Simulation summary

Q: What does HSE06 give for Ti₃Pb₂O₈ (No. 12)?
A: The cell volume per atom is 14.2 Å³ per atom.

Task: estimate the r²SCAN+rVV10 result for Zr₃NaTe₆ (No. 162).
Answer: cell volume per atom 31.7 Å³ per atom

Task: estimate the r²SCAN+rVV10 result for SrTeO4 (P21/c) (no spin).
Answer: cell volume per atom 15.2 Å³ per atom
Measurements on SrTeO4 (Pbcn) find a volume of 15.40 Å³/atom (295 K, diffraction).

Task: estimate the r²SCAN result for ScMoO2 (P21/m) (no spin).
Answer: cell volume per atom 13.4 Å³ per atom

Task: estimate the r²SCAN result for PrPt2Zn4 (P42/mnm).
Answer: cell volume per atom 17.4 Å³ per atom

Task: estimate the rev-vdW-DF2 result for CdSbBr (No. 11).
Answer: cell volume per atom 30.8 Å³ per atom

Task: estimate the r²SCAN result for Mg₂Te₃O₈ (No. 15).
Answer: cell volume per atom 14.5 Å³ per atom

Task: estimate the r²SCAN result for Tb2PtZn (Fm-3m).
Answer: cell volume per atom 21.7 Å³ per atom

Q: What does r²SCAN give for Ba5Rh2 (C2/c)?
A: The cell volume per atom is 39.1 Å³ per atom.

Q: What does r²SCAN give for Rh₈Ru (No. 139)?
A: The cell volume per atom is 13.7 Å³ per atom.

Q: What does r²SCAN give for Sn₁₂Ag₃Hf₂₀Li (No. 162)?
A: The cell volume per atom is 20.9 Å³ per atom.

Task: estimate the r²SCAN result for Hf₂CSb (No. 194).
Answer: cell volume per atom 17.3 Å³ per atom